DFT results

AM05 predicts that MgNiO2 (No. 47) (uniaxial ε_[001] = -4.5%, ε⊥ = 0) has a largest spin moment on one atom of 1.130 μB, an energy relative to the unstrained cell of 25.30 meV/atom and a uniaxial stress, positive in tension of -21.23 GPa.

PBEsol+SOC gives BaSrLaRuO6 (No. 146) (remark: not the ground state) a largest spin moment on one atom of 1.933 μB and a largest orbital moment on one atom, in size of 0.032 μB.

HSE06 predicts that Mn3ZnS2Te2 (No. 6) (+1.2% [001]/[010] shear strain) has a largest spin moment on one atom of 4.525 μB, an energy relative to the unstrained cell of 0.145 meV/atom and a shear stress of 0.146 GPa.

HSE06 gives MnNiPdO6 (P312) a largest spin moment on one atom of 2.801 μB.

HISS predicts that SmAs2O4Br (No. 123) has a largest spin moment on one atom of 4.936 μB.

r2SCAN gives PrNiSi2 (No. 38) a largest spin moment on one atom of 2.078 μB.

PBEsol gives NaCrTiS4 (No. 8) (P = 2.5 GPa) a largest spin moment on one atom of 2.515 μB.

PBEsol+U predicts that EuMg6In2 (No. 123) has a largest spin moment on one atom of 6.757 μB.

TM predicts that NaLaVO4 (No. 129) (uniaxial ε_[001] = -2.25%, ε⊥ = 0) (remark: not the ground state) has a largest spin moment on one atom of 0.922 μB.

MS2 gives VGaF6 (R-3) (+0.75% biaxial strain in the (0001) plane) a largest spin moment on one atom of 1.817 μB.

PBEsol+SOC predicts that CaCoOS (No. 36) has a largest spin moment on one atom of 2.052 μB and a largest orbital moment on one atom, in size of 0.127 μB. In the lab, CaCoOS (P63mc) shows an ordered moment of 2.72 μB (for Co, 8 K, neutron powder diffraction).

r²SCAN+D4 gives SrCuO6I (No. 149) (uniaxially strained by +0.75% along [1-100]) a largest spin moment on one atom of 1.018 μB, an energy relative to the unstrained cell of 0.337 meV/atom and a uniaxial stress, positive in tension of 1.070 GPa.